DFT results

Q: What does LDA give for an Al substitutional on Sn (next to 2 Si and 2 Sn) in Sn$_{4}$Ge$_{3}$Si$_{9}$ (space group Pm) (1 out of 8)?
A: The theoretical energy of the lowest unoccupied state relative to the highest occupied state is 0.000 eV.

Task: estimate the LDA result for HfMoN (space group P4/nmm).
Answer: theoretical band gap 0.00 eV

Task: estimate the rev-vdW-DF2 result for the (101) surface of Nb$_{4}$SiBi$_{2}$ (space group I4/mcm) (11.1-Å-thick slab).
Answer: E$_{vac}$ − E$_{F}$ 4.23 eV

Q: What does MACE-MPA-0 (machine-learned potential) give for Lu$_{5}$Ir$_{2}$ (space group C2/c)?
A: The mean atomic volume is 24.6 Å^3/atom.
In the lab, it shows a volume of 23.72 Å³/atom (diffraction).

Q: What does PBEsol give for the (11$\bar{2}$0) surface of HfTi$_{2}$C$_{2}$ (space group R$\bar{3}$m) (9.4-Å-thick slab)?
A: The E$_{vac}$ − E$_{F}$ is 3.30 eV.

Task: estimate the HSE06 result for Ta$_{2}$W$_{3}$Mo$_{4}$ (space group P$\bar{3}$m1) (remark: doubtful: it includes the strain energy of another functional's geometry).
Answer: formation energy -0.14 eV atom⁻¹

Q: What does PBEsol give for NbAu$_{2}$Ag (space group P4/mmm)?
A: The bulk modulus B$_{0}$ is 167 GPa.

Q: What does r2SCAN give for an Al substitutional on Zn (site 4 of 4) in Cd$_{2}$Zn$_{4}$SSe$_{5}$ (space group Cm) (1 out of 12)?
A: The a-axis length is 13.55 Å, the cell parameter along the b axis is 4.090 Å, the cell parameter along the c axis is 11.69 Å, the average distance from the dopant site to its 4 nearest neighbors is 2.424 Å and the change in average atomic volume is 1.323 %.